Formula & Space group & Method & Remark & Bulk modulus K [GPa] & observed \\
\hline
InAlO3 & C2/m & MACE-MPA-0 (machine-learned potential) & - & 141 & - \\
monoclinic HfSn2Se6 & C2/m & MACE-MPA-0+D3(BJ) (machine-learned potential) & - & 27 & - \\
cubic CoRu3Si8 & Pm-3m & GGA-PBEsol & - & 186 & - \\
monoclinic Hf2Nb4B3C2 & C2 & PET-OMat-S (machine-learned potential) & - & 198 & - \\
ScAlO3 & R3c & GGA-PBE & - & 179 & ScAlO3 (orthorhombic perovskite, Pnma): bulk modulus 232 GPa (298 K) \\
tetragonal FeCoNi & I4mm & SevenNet-0 (machine-learned potential) & doubtful: it relaxed to a cell whose proportions differ from the given one's by over 8% & 57 & FeCoNi (alloy, Fm-3m): bulk modulus 177 GPa (from single-crystal sound velocities) \\
Ag2CuAl & Cm & PET-OMat-S (machine-learned potential) & - & 103 & - \\
Mg2Cd2Se3S & Cm & PET-OMAD-S (machine-learned potential) & - & 50 & - \\
tetragonal SiC3 & P-4m2 & GGA-PBEsol & - & 289 & - \\
trigonal Cs2ZnCdCl3Br3 & P3m1 & PET-OMAD-S (machine-learned potential) & - & 14 & - \\
hexagonal TaNbN2 & P-6m2 & PET-OMAD-S (machine-learned potential) & - & 305 & - \\
CoNi2Cu & Pmm2 & GGA-PBEsol & - & 211 & - \\
rock-salt carborundum & Fm-3m & GGA-PBE & - & 246 & SiC (β (cubic), F-43m): bulk modulus 224 GPa \\
MoGeSi & I4mm & MACE-MPA-0 (machine-learned potential) & - & 189 & - \\
monoclinic bismuth(III) bromide (BiBr3) & C2/m & PET-MAD-S 1.6+D3(BJ) (machine-learned potential) & - & 12 & - \\
rhombohedral ScCrFeCoO6 & R3 & PET-OMat-S (machine-learned potential) & - & 184 & - \\
tetragonal In3P2As & I-4m2 & GGA-PBE & - & 55 & - \\
Sc2InAlN4 & C2/m & GGA-PBE & - & 198 & - \\
Li4MgBi3 & I4/mmm & PET-OMat-S (machine-learned potential) & - & 34 & - \\
Cd2MgZnS2Se2 & Fmm2 & PET-OMat-S (machine-learned potential) & - & 52 & - \\
tetragonal GeSi2C2Sn & I-4m2 & PET-MAD-S 1.6 (machine-learned potential) & - & 130 & - \\
orthorhombic CsRbO2 & Imm2 & GGA-PBEsol & - & 26 & - \\
monoclinic MgCdCl4 & P2/c & MACE-MPA-0+D3(BJ) (machine-learned potential) & - & 27 & - \\
orthorhombic Sn3ZnO4 & Pmm2 & LDA & - & 36 & - \\
rhombohedral In4GaP5 & R3m & PET-OMat-S (machine-learned potential) & - & 60 & - \\
rhombohedral Li2TaNbO6 & R3 & PET-OMAD-S (machine-learned potential) & - & 86 & - \\
orthorhombic Fe2Co3PtNi2 & Fmm2 & EAM (force field) & - & 188 & - \\
YAl3N4 & Cmmm & SevenNet-l3i5 (machine-learned potential) & - & 218 & - \\
trigonal CoPtNi & P3m1 & PET-OMat-S (machine-learned potential) & - & 208 & - \\
In3Ga2P3As2 & Imm2 & LDA & - & 72 & - \\
cubic BaSrSnTiO6 & F-43m & SevenNet-0+D3(BJ) (machine-learned potential) & - & 160 & - \\
orthorhombic Y2AlN3 & Immm & PET-OMat-S (machine-learned potential) & - & 162 & - \\